Crystal & Symmetry & Case & Theory & Remark & Result & experiment \\
\hline
Ga$_4$AlP$_2$As$_3$ & R3m & +3% equibiaxial strain in (0001), other strain components zero & HSE06 & - & mean distance to the nearest neighbour 2.442 Å; shortest distance from P to its first shell of neighbours 2.388 Å; longest distance from P to its first shell of neighbours 2.465 Å & - \\
Ga$_5$PAs$_3$Sb & R3m & +2.25% strain applied along the [11$\bar{2}$0] axis & HSE06 & - & calculated band gap 0.27 eV & - \\
D022 MoNi3 & I4/mmm & - & HSE06 & - & density of states within about 0.2 eV of the Fermi level 0.530 states/eV per atom; mean Fermi velocity 4.476 10⁵ m/s; shear modulus (Hill average) 102.5 GPa; Young's modulus (Hill average) 271.5 GPa; elastic constant C11 352.9 GPa; elastic constant C12 232.2 GPa & - \\
PbSn2Se3 & C2/m & - & PBEsol & doubtful: it relaxed to a cell whose proportions differ from the given one's by over 8% & volume 27.0 Å³ per atom & - \\
HfRhPtSi & I-4m2 & - & LDA (VWN) & - & density of states within about 0.2 eV of the Fermi level 0.602 states/eV per atom; mean Fermi velocity 3.585 10⁵ m/s & - \\
GaGeO$_3$ & P$\bar{3}$1m & uniaxially strained by -3.6% along [11$\bar{2}$0], zero transverse strain & r2SCAN & - & mean distance to the nearest neighbour 1.803 Å; shortest distance from O to its first shell of neighbours 1.766 Å; longest distance from O to its first shell of neighbours 1.967 Å & - \\
Hf4CN3 & Amm2 & - & PBEsol & - & density of states within about 0.2 eV of the Fermi level 0.685 states/eV per atom; shear modulus (Hill average) 118.7 GPa; Young's modulus (Hill average) 305.9 GPa; Poisson's ratio (Hill average) 0.289; longitudinal speed of sound in a polycrystal 5.485 km/s; transverse speed of sound in a polycrystal 2.987 km/s & - \\
TaSe$_2$ & P6$_3$/mmc & - & r2SCAN & - & volume 25.7 Å³ per atom & volume = 21.58 Å³/atom (diffraction) \\
LuMgTi$_4$Co$_6$ & I4/mmm & - & PBEsol & - & formation energy -0.36 eV per atom & - \\
B5N2P2As & I-4m2 & - & PBEsol & without LO-TO splitting & highest zone-center phonon 917 cm⁻¹ & - \\
MgZn$_3$Se$_4$ & P$\bar{4}$3m & - & PBEsol & - & hole mass (harmonic mean over directions) 0.275 m_e; shear modulus (Hill average) 23.85 GPa; Young's modulus (Hill average) 63.25 GPa; elastic constant C11 80.25 GPa; elastic constant C12 50.68 GPa & - \\
Cu3InSnSe2 & R-3m & - & r2SCAN & - & volume 19.3 Å³ per atom & - \\
In$_3$Al$_2$P$_4$Bi & R3m & - & PET-MAD-S 1.6 (machine-learned potential) & - & formation energy -0.32 eV per atom & - \\
half-Heusler TiPtGe & F-43m & +1% uniaxial strain along [001] & HSE06 & - & calculated band gap 1.63 eV & - \\
Ta$_2$Co$_2$Ir$_3$Rh & Fmmm & - & r2SCAN & without LO-TO splitting & highest zone-center phonon 254 cm⁻¹ & - \\
CsRbLi2HfSe4 & P2 & - & N12-SX & - & calculated band gap 3.65 eV & - \\
LaFeF$_6$ & Fm$\bar{3}$m & - & PBEsol+U & - & magnetic moment 0.62 μB per atom & - \\
ZrNbAl$_2$Ga$_2$ & Imm2 & - & r2SCAN & - & volume 16.3 Å³ per atom & - \\
Hf3LiAl2 & P4/mmm & - & LDA & - & volume 17.8 Å³ per atom & - \\
Ca$_2$MgH$_6$ & P$\bar{3}$m1 & - & PET-OMAD-S (machine-learned potential) & - & shear modulus (Hill average) 38.55 GPa; Young's modulus (Hill average) 92.43 GPa; elastic constant C11 90.35 GPa; elastic constant C12 22.52 GPa; elastic constant C13 32.91 GPa; elastic constant C33 106.7 GPa & - \\
MgZn$_7$O$_8$ & P3m1 & (0001) biaxial strain, ε = +3% & r2SCAN & without LO-TO splitting & highest zone-center phonon 529 cm⁻¹ & - \\
Ba$_2$SrO$_3$ & Immm & - & BEEF-vdW & - & shear modulus (Hill average) 39.85 GPa; Young's modulus (Hill average) 100.4 GPa; Poisson's ratio (Hill average) 0.260; longitudinal speed of sound in a polycrystal 4.720 km/s; transverse speed of sound in a polycrystal 2.688 km/s & - \\
stannite Cu$_2$MnSnS$_4$ & - & (110) biaxial strain, ε = +1% & PET-OMat-S (machine-learned potential) & without LO-TO splitting & highest zone-center phonon 312 cm⁻¹ & - \\
CdHg$_3$ZnSe$_5$ & Imm2 & at a pressure of 2 GPa & r2SCAN & - & volume 27.0 Å³ per atom & - \\